Simulation summary

BLYP gives Ag₄Pd₄Ge (I4/mmm) (remark: doubtful: it includes the strain energy of another functional's geometry) a formation energy of 0.03 eV atom⁻¹.

Experiment gives HfSb2 (Pnnm) a volume of 24.00 Å³/atom (diffraction). hybrid DFT (HSE06) gives HfSb2 (I4/mmm) an atomic volume of 22.5 Å^3/atom.

DFT (PBEsol) predicts that Ba₂ReH₇ (Cm) (-1.6% biaxial strain in the (001) plane) (remark: without LO-TO splitting) has a highest-frequency Γ mode without LO–TO splitting of 2012 1/cm.

WC gives Heusler FeCo₂Ge (Fm-3m) an electronic density of states near the Fermi level (within about 0.2 eV) of 1.166 states/eV per atom, a ⟨v_F⟩ of 2.074 10⁵ m/s, a spin polarization around the Fermi energy of -66.99 % and a largest single-site spin moment (m_max) of 2.805 μB.

PBEsol+DMFT predicts that Rh₆ZnGaSn₄ (P6/mmm) has a calculated E_gap of 0.00 eV.

DFT (PBEsol) predicts that MgBeZn₂O₄ (I-42m) has a bulk modulus of 153 GPa.

DFT (PBEsol) gives NbVN2 (Pmm2) (2 + 2 superlattice) (remark: doubtful) an electron-phonon resistivity at 300 K of 39.2 μΩ·cm.

hybrid DFT (HSE06) gives Cd3Be4S6Se (R3m) a calculated E_gap of 2.87 eV.

Experimentally, RbScO2 (β, P63/mmc) at ambient pressure has a = 3.25, c = 12.79 Å (X-ray diffraction). hybrid DFT (HSE06) predicts that RbScO₂ (P6₃/mmc) (at 1.5 GPa) has a unit-cell edge length a of 3.236 angstrom, a unit cell dimension c of 12.71 angstrom, a crystallographic density D_x of 4.679 g/cm3, an average distance from each atom to its closest neighbor of 2.319 angstrom, a minimum first-shell distance around Sc of 2.152 angstrom and a longest Sc bond length in the first coordination shell of 2.152 angstrom.

hybrid DFT (HSE06) gives CsRb₃Ni₂O₄ (Amm2) a mean nearest-neighbour (NN) distance of rubidium for a coordination number of 5 of 3.011 angstrom.

HISS gives Ti₃Rh (Pm-3n) an atomic volume of 15.4 Å^3/atom.

DFT (r2SCAN) gives ScYAl₂N₄ (P2/m) a hole effective mass (harmonic mean over directions) of 0.472 m₀, a G_Hill of 130.3 GPa, an isotropic Young's modulus in the Voigt–Reuss–Hill (VRH) scheme of 326.0 GPa, an isotropic Poisson ratio (VRH) of 0.251 and a longitudinal sound speed in the polycrystalline material of 9.080 km/s.

hybrid DFT (HSE06) gives LiAg₃I₄ (I-42m) (+3% biaxial strain in the (001) plane) a calculated E_gap of 3.00 eV.

In experiments on unstrained LaFeO3 (Pnma), the volume is 12.11 Å³/atom (diffraction). r²SCAN+rVV10 predicts that rhombohedral lanthanum ferrite (-2.4% biaxial strain in the (0001) plane) has an atomic volume of 11.7 Å^3/atom.

hybrid DFT (HSE06) gives Ni₂AgZn (Fm-3m) (at 16 GPa) (remark: without LO-TO splitting) a highest-frequency Γ mode without LO–TO splitting of 272 1/cm.

hybrid DFT (HSE06) predicts that Au5Ag (Cmmm) has a calculated E_gap of 0.00 eV.

AM05 predicts that YAg (Cmcm) has a lowest optical-branch frequency at the BZ center (negative for an imaginary mode) of 89.57 1/cm.

DFT (PBEsol) predicts that SrSn₄Se₂S₃ (Imm2) (remark: doubtful: the cell and its end members may not have kept one structure) has a formation energy referenced to the Immm phases of SrSn₄Se₅ and SrSn₄S₅ of 5.472 meV per atom.

PET-OMat-S (machine-learned potential) predicts that La₂Pd₂Sn (Immm) has a lowest optical-branch frequency at the BZ center (negative for an imaginary mode) of 69.68 1/cm.

hybrid DFT (HSE06) predicts that Y₂ZnSi (Amm2) has an atomic volume of 23.1 Å^3/atom.

PET-OMat-S (machine-learned potential) gives Pt₃Au₆ZnHg₂ (Cmm2) (+1% biaxial strain in the (100) plane) a lowest optical-branch frequency at the BZ center (negative for an imaginary mode) of 36.23 1/cm.

r²SCAN+D3(BJ) gives SrCaHf₂N₄ (P4mm) (+1.6% biaxial strain in the (001) plane, other dimensions held) (remark: without LO-TO splitting) a highest-frequency Γ mode without LO–TO splitting of 752 1/cm.

SevenNet-l3i5 (machine-learned potential) predicts that BaGeTeO6 (P-6c2) has an atomic volume of 15.2 Å^3/atom.

SOGGA gives BiSb3S4O4 (Amm2) an electronic density of states near the Fermi level (within about 0.4 eV) of 0.107 states/eV per atom.